Computed values

HSE06 gives Sc$_4$Au$_3$In [R$\bar{3}$m, #166] (pressurized to 4.5 GPa) a lowest optical phonon frequency at Γ (imaginary shown as negative) of 26.13 cm⁻¹. PET-OMat-S (machine-learned potential) predicts that NiAs-type PtSn [P6$_3$/mmc, #194] ((0001) in-plane biaxial strain of -1.5%) has a total energy per atom referenced to zero strain of 5.610 meV/atom and an average of the two in-plane principal stresses (tension taken as positive) of -2.878 GPa. PBEsol predicts that BeCa$_3$O$_4$ [I$\bar{4}$2m, #121] has a lowest optical phonon frequency at Γ (imaginary shown as negative) of 158.8 cm⁻¹, an ε$_∞$ (isotropic average) of 3.744, a zero-frequency electronic refractive index (directional average) of 1.935 and a n$_e$ − n$_o$ of -0.028. HSE06 gives CdAg$_6$Al [P$\bar{6}$m2, #187] a calculated bandgap of 0.00 eV. PBEsol gives Lu4PAsBiSb [P2/m] a K$_0$ of 77 GPa. r²SCAN gives RbZnP [P4/nmm, #129] a calculated bandgap of 0.46 eV. PBEsol gives Ba$_4$C$_3$F [Pm$\bar{3}$m, #221] a formation enthalpy of 0.24 eV/atom. r²SCAN+D3(BJ)-ATM predicts that NaIF$_6$ [R$\bar{3}$, #148] has a lowest optical phonon frequency at Γ (imaginary shown as negative) of -123.2 cm⁻¹, an ε$_∞$ (isotropic average) of 2.489, a zero-frequency electronic refractive index (directional average) of 1.578 and a n$_e$ − n$_o$ of 0.043. r²SCAN+rVV10 predicts that KCd2GaSe4 [I-4] has a calculated bandgap of 0.98 eV. PBEsol gives ScVO$_4$ [P2/c, #13] (pressurized to 6 GPa) a mean atomic volume of 9.7 Å3/atom. Measurements on ScVO4 (I41/amd) at ambient pressure find a volume of 11.79 Å³/atom (296 K, diffraction). vdW-DF3-opt1 gives RhAg [P-3m1] a mean atomic volume of 15.2 Å3/atom. PBEsol predicts that CsKNa2Te2 [P4mm] (+2.4% biaxial strain in the (110) plane) (remark: without LO-TO splitting) has a highest optical phonon frequency at Γ of 173 cm⁻¹. LDA predicts that SrNbO$_3$ [R$\bar{3}$c, #167] has a mean atomic volume of 12.6 Å3/atom. In experiments on SrNbO3 (Pnma), the volume is 13.07 Å³/atom (diffraction). HSE06 gives AgBO$_2$ [I$\bar{4}$2d, #122] (remark: doubtful) a hole eff. mass (directional harmonic avg.) of 2.036 m_e. LDA gives Mg$_3$PI$_3$ [Pm, #6] (remark: doubtful) a hole eff. mass (directional harmonic avg.) of 0.609 m_e. HSE06 predicts that Sc$_4$ZrC$_4$ [I4/m, #87] (remark: doubtful: it includes the strain energy of another functional's geometry) has a formation enthalpy of -0.52 eV/atom. RPA@r²SCAN predicts that HfZrAu$_2$ [P4mm, #99] has a formation enthalpy of -0.54 eV/atom. TM gives Ba$_2$SiO$_4$ [I4/mmm, #139] a mean atomic volume of 13.9 Å3/atom. In experiments on Ba2SiO4 (Pnma), the volume is 15.84 Å³/atom (diffraction). evGW0@r²SCAN gives ScKTe$_2$ [R3m, #160] a calculated bandgap of 2.58 eV. HSE06 predicts that In$_2$GaPAs$_2$ [I$\bar{4}$m2, #119] (remark: doubtful: it includes the strain energy of another functional's geometry) has a formation enthalpy of -0.37 eV/atom. r²SCAN predicts that Ru$_3$Zn [I4/mmm, #139] has an out-of-plane (c-axis) ρλ product of 16.27 10⁻¹⁶ Ω m². optB86b-vdW gives LaAu$_4$ [I4/mmm, #139] a formation enthalpy of -0.59 eV/atom. r²SCAN+SOC gives AgInSiSe$_4$ [I$\bar{4}$, #82] an electron band mass of 0.20 m_e. PBEsol gives CaScTaAu$_2$ [I$\bar{4}$m2, #119] a density of electronic states g(E) within roughly 0.2 eV on either side of the Fermi level of 1.099 states/eV per atom, an arithmetic mean of the Voigt and Reuss shear moduli of 16.44 GPa, an E$_{VRH}$ of 46.52 GPa, a single-crystal elastic constant C11 of 112.1 GPa, a single-crystal elastic constant C12 of 64.08 GPa and a single-crystal elastic constant C13 of 96.48 GPa. r²SCAN gives Tl$_3$NbS$_4$ [I$\bar{4}$3m, #217] a formation enthalpy of -0.82 eV/atom. GFN1-xTB (tight binding) gives In$_2$Ga$_2$As$_3$Sb [P3m1, #156] (pressurized to 1.5 GPa) a mean atomic volume of 25.9 Å3/atom. r²SCAN+rVV10 gives CaLaNi$_2$As$_2$ [P$\bar{3}$m1, #164] a formation enthalpy of -1.06 eV/atom. r²SCAN predicts that MgTa$_2$O$_6$ [C2/m, #12] (remark: doubtful) has an electron band mass of 1.68 m_e. PBEsol predicts that C49 HfSi2 [Cmcm] (+1.5% biaxial strain in the (010) plane) has a density of electronic states g(E) within roughly 0.2 eV on either side of the Fermi level of 0.252 states/eV per atom, a total energy per atom referenced to zero strain of 6.627 meV/atom and an average of the two in-plane principal stresses (tension taken as positive) of 4.341 GPa. PBEsol gives CaSnF$_6$ [P312, #149] (pressurized to 4 GPa) a mean atomic volume of 13.8 Å3/atom. r²SCANh+SOC gives BaSnS3 [R-3c] a mean atomic volume of 25.2 Å3/atom. PET-OMat-S (machine-learned potential) gives SrZn$_2$AlSi [I4mm, #107] a K$_0$ of 54 GPa.